Calculated properties

We ran rev-vdW-DF2 on CuBiO2 (space group Pma2) and found that its longest center-to-vertex distance in the Bi coordination polyhedron is 2.440 Å.
When SnZr$_3$ (space group #63) is calculated with PET-MAD-S 1.6 (machine-learned potential), the mean atomic volume is 22 Å3/atom. Experimentally, SnZr3 (Pm-3n) has a volume of 22.31 Å³/atom (diffraction).
We ran SCAN on NiZrGe (space group #129) and found that its DOS within ~0.2 eV of E$_F$ is 0.503 states/eV per atom.
When PbNi$_3$ (space group #221) (on the lattice of Pd3Pb) is calculated with PBEsol+SOC, the total magnetic moment per atom is 0.0 Bohr magnetons per atom.
We ran PBEsol on Cu3IrAl8 (space group Pm-3m) and found that its ΔE$_f$ is -0.3 eV per atom.
When SrRhO6Cl (space group P312) is calculated with PBEsol (remark: doubtful: two programs disagree under PBEsol), the ΔE$_f$ is -0.8 eV per atom.
We ran PBEsol on Pt$_4$MgCa$_2$Ge$_3$ (space group #115) (remark: without LO-TO splitting) and found that its maximum zone-center phonon frequency (no LO-TO splitting) is 295 1/cm.
We ran TASK on PbCd$_3$S$_3$Se (space group #38) and found that its strong-absorption onset (α = 10 μm⁻¹) is 3.327 eV, its optical reflectance for 589 nm light is 16.40 %, its 589 nm refractive index is 2.361, its imaginary refractive index (589 nm) is 0.000, its 193 nm refractive index is 2.422 and its imaginary refractive index (193 nm) is 1.727.
When NiCo (space group #51) (at 20 GPa) is calculated with EAM (force field), the VRH shear modulus G is 85.54 GPa, the Young's modulus E in the Hill approximation is 230.3 GPa, the polycrystalline Poisson's ratio ν (Hill average) is 0.346, the polycrystalline P-wave velocity is 6.114 km s⁻¹, the polycrystalline transverse sound velocity is 2.965 km s⁻¹ and the Debye temperature derived from elastic moduli is 459.9 K. Measurements on NiCo (fcc, Fm-3m) at ambient pressure find a shear modulus of 69.6 GPa and a Young's modulus of 183.4 GPa (tensile test).
We ran r2SCAN on NbTa$_2$Hf$_9$O$_3$ (space group #164) and found that its DOS within ~0.4 eV of E$_F$ is 0.540 states/eV per atom.
When tetragonal HgCdTl4Si2Se8 (space group P-42m) is calculated with r2SCAN, the orientationally averaged effective hole mass (harmonic average) is 0.755 m0 and the median optical excitation energy is 4.622 eV.
We ran PBEsol on GaCoRuZr (space group #111) and found that its mean atomic volume is 14 Å3/atom.
When Pt$_5$Mn$_3$ (space group #10) (-0.5% biaxial strain in the (001) plane) is calculated with PBEsol, the mean atomic volume is 14 Å3/atom.
We ran SCAN on Xe (xenon) (space group #229) and found that its electron effective mass m* is 0.46 m0.
When MgCrRh2 (space group P4/mmm) is calculated with WC, the calculated energy band gap is 0.0 eV.
When TaSe$_5$ (space group #63) is calculated with optB88-vdW, the DOS within ~0.4 eV of E$_F$ is 0.359 states/eV per atom.